Computed values

Crystal; Space group; Case; Functional; Remark; Result; expt.
Ti3Zr3N; Fd-3m; -; DFT-r2SCAN; -; magnetic moment 0.40 μ_B/atom; -
Mg2VO3; P-3m1; -; DFT-r2SCAN; -; "density 4.32 g/cc; signed distance to the hull of all other phases (positive above) 12 meV/atom; cohesive energy Ec 5.49 eV atom⁻¹"; -
ZrGeSb; P4/nmm; -; the bands' velocities (r²SCAN, with PBEsol's spin-orbit correction); -; r2SCAN plasma energy including any spin-orbit correction 4.33 eV; -
Al2MgO4 spinel; -; temperature: 300; DFT-PBEsol; -; "largest eigenvalue of the κl tensor at 300 K (Peierls–Boltzmann equation, DFT-PBEsol) 33.19 W/m-K; average lattice thermal conductivity of the isotopically pure crystal at 300 K (BTE, PBEsol) 33.65 W/m-K; four-phonon scattering fraction for heat-carrying phonons at 300 K (BTE, PBEsol) 2.8 %; phonon mean free path at 50% cumulative lattice thermal conductivity at 300 K (BTE, PBEsol) 84.6 nm; κ_lat (a axis, 300 K, PBEsol BTE) 33.19 W/m-K; b-axis lattice thermal conductivity κ_lat at 300 K (PBEsol, phonon BTE) 33.19 W/m-K"; thermal conductivity 14.6 W/(m K) (spinel, 300 K)
Ti4TaAl3; P4/mmm; -; DFT-r2SCAN; -; bulk modulus B 125 GPa; -
In2Zn3Se6; R3; -; DFT-r2SCAN; -; ΔEf -0.77 eV atom⁻¹; -
InSe3; P1; -; r²SCAN+rVV10; -; magnetic moment 0.00 μ_B/atom; -
Ge2SeS; P21/m; -; DD-r²SCANH with spin-orbit coupling; -; calculated energy gap 1.13 eV; Ge2SeS (alloy, Pnma): band gap 1.38 eV (polarised absorption and photoreflectance)
Ti3Ru; Immm; -; DFT-r2SCAN; -; bulk modulus B 156 GPa; -
dolomite-type BaTiB2O6; -; -; DD-r²SCANH with spin-orbit coupling; -; offset of the lowest direct gap above the band gap computed with DD-r²SCANH 0.00 eV; -
Ru4CeAs12; Im-3; -; DFT-r2SCAN; "without scattering by electrons or spins; metallic, and in good metals electrons carry most of the heat; the lattice part leaves out scattering by electrons, so may be too high"; "r2SCAN-BTE κl ∥ a at 300 K 6.58 W/m-K; r2SCAN lattice thermal conductivity κL in the b direction at 300 K from the phonon Boltzmann equation 6.58 W/m-K; lattice thermal conductivity κL in the c direction at 300 K from the phonon BTE with the r2SCAN functional 6.58 W/m-K; mean κ_lat at 300 K with no phonon–isotope scattering (r2SCAN phonon BTE) 6.70 W/m-K; max. principal κL (300 K, BTE, r2SCAN) 6.58 W/m-K"; -
ZnInGaSe4; I-4; gap: own, wavelength: 589, thickness: 500; r²SCAN with independent particles and r²SCANh's gap, at 589 nm; -; "refractive index at 589 nm (for photon energies below the direct gap) 2.81; birefringence Δn at 589 nm for a photon energy below the direct gap 0.049"; -